DFT results

compound	symmetry	system	functional	remark	result	measured
zircon scandium vanadate	-	Ta-for-Sc substitution (Ta(Sc)), 1 in 6	PBEsol+DMFT	-	largest persistent d-electron local moment in the paramagnet 0.942 μB; largest instantaneous d-shell moment m_inst 1.614 μB	-
orthorhombic Ce2Mn3FeGe4	C222	-	PBEsol	-	largest local spin magnetic moment μ_spin 2.154 μB	-
MgPd2Ga	P4/mmm	neutral H interstitial, 32-atom cell	PBEsol	-	mean density of states in a window of roughly ±0.4 eV centred on EF 0.347 states/eV per atom	-
Sr2YSbO6	R-3	(11-20) surface, 11.7 Å film	r2SCAN+D3(BJ)-ATM	-	calculated minimum direct band gap 2.992 eV	-
Nb2Ti3C5	C2/m	-	r2SCAN+SOC	-	mean density of states in a window of roughly ±0.4 eV centred on EF 0.273 states/eV per atom	-
ZrSe2	P-6m2	sheet, 1 layer	r2SCAN+D3(BJ)	-	calculated band gap 1.09 eV	ZrSe2 (P-3m1): band gap = 1.1 eV (film, doped, 1 layer, 300 K, ARPES)
tetragonal GaAl3Sb4	I-42m	Ge-for-Al substitution (GeAl) (site 1 of 3), 1 in 12	r2SCAN	-	a-axis lattice constant 6.187 Å; c 24.65 Å; average bond length at the dopant site (4 nearest neighbors) 2.735 Å; lattice volume change on a per-atom basis 0.544 %	-
RhBr3	C2/m	sheet, 4 layers	HISS	-	electron band mass 2.23 m0	-
C14 Laves phase YbCd2	-	-	r2SCAN	-	a-axis lattice constant 5.961 Å; c 9.426 Å	a = 5.991, c = 9.596 Å (MgZn2 type (C14))
Mg2Zn2Al	-	(100) thin film, about 13 Å thick (on the ordered crystal's own axes), with Pb for the outermost Mg	HSE06	doubtful	mean density of states in a window of roughly ±0.2 eV centred on EF 0.338 states/eV per atom	-
tetragonal Ca2MgRh4As3	P-4m2	-	r2SCAN	-	a-axis lattice constant 4.092 Å; c 10.65 Å	-
Cr2Ti3NbN6	P3m1	Mo substituting for Nb, 1 in 4	HISS	-	net spin magnetisation per cell 20 μB; largest local spin magnetic moment μ_spin 2.605 μB	-
monoclinic Zr4InN	P2/m	-	r2SCAN+rVV10	doubtful: the average over energy may be far from the value at the Fermi level itself, and can even change the other way	mean density of states in a window of roughly ±0.4 eV centred on EF 0.669 states/eV per atom	-
orthorhombic Pd2Au3In8	Cmmm	-	r2SCAN	-	mean density of states in a window of roughly ±0.4 eV centred on EF 0.338 states/eV per atom	-
orthorhombic YbNiGa(0 0 1) slab	Pnma	3.7 Å film	HSE06	-	calculated band gap 0.00 eV	-
triclinic Ag2CuAsO4	P1	-	HSE06	-	calculated maximum bandgap in the neighbourhood of the Fermi energy 1.142 eV; calculated energy separation between the highest filled and lowest empty states 1.142 eV	-
monoclinic Sn3Ge2	Cm	As-for-Ge substitution (AsGe) (next to 3 Ge and 1 Sn), 1 in 12	PBEsol	-	mean density of states in a window of roughly ±0.4 eV centred on EF 0.149 states/eV per atom	-
rhombohedral FePd3(11-20) slab	R-3m	4.1 Å film	r2SCAN+rVV10	-	total magnetic moment per atom 1.10 μ_B/atom	-
tetragonal URuGa5	P4/mmm	-	PBEsol	-	a-axis lattice constant 4.285 Å; c 6.686 Å	c = 6.8 Å (HoGa5Co type)
TiNb2Mo	F-43m	-	r2SCAN	-	calculated band gap 0.00 eV	-
Ca4Al3GaO10	Cm	-	N12	doubtful	orientationally averaged effective hole mass (harmonic average) 1.349 m0	-
tetragonal Nb2Pt9Au	P4/mmm	-	r2SCAN	-	a-axis lattice constant 3.982 Å; c 11.90 Å	-
rhombohedral Ba3MgLa3Se8	R-3m	-	r2SCAN	-	a-axis lattice constant 8.722 Å; c 22.59 Å	-
orthorhombic AgCoF4(0 1 0) slab	Cmmm	10.9 Å film	PBEsol+U	not the ground state	surface energy 0.26 J/m2	-
orthorhombic BaPdBiSb	Cmcm	-	HSE06	-	mean density of states in a window of roughly ±0.2 eV centred on EF 0.279 states/eV per atom	-
tetragonal Mg4SnSb(1 0 1) slab	P4/mmm	15.7 Å film	BEEF-vdW	-	mean density of states in a window of roughly ±0.2 eV centred on EF 0.447 states/eV per atom	-
orthorhombic Sn2InSbTe5	Cmc21	-	rVV10	-	calculated minimum direct band gap 0.885 eV	-
orthorhombic TiNb2Mo3(0 1 0) slab	Cmm2	6.8 Å film	r2SCAN	-	mean density of states in a window of roughly ±0.2 eV centred on EF 1.257 states/eV per atom	-
CoCl3	C2/m	sheet, 1 layer	rVV10	-	E_vac − E_VBM 6.77 eV	-
TaNb2Ru5	Pbam	(100) surface, 10.8 Å film	LDA	doubtful: it includes the strain energy of another functional's geometry	surface energy 3.39 J/m2	-
Ba5V5O14	P-3m1	N substituting for O (2-fold site), 1 in 14	r2SCAN+rVV10	-	ΔE_sub 3.00 eV	-
orthorhombic ScHfIr2	Immm	-	SG4	-	volume 16.6 A^3/atom	-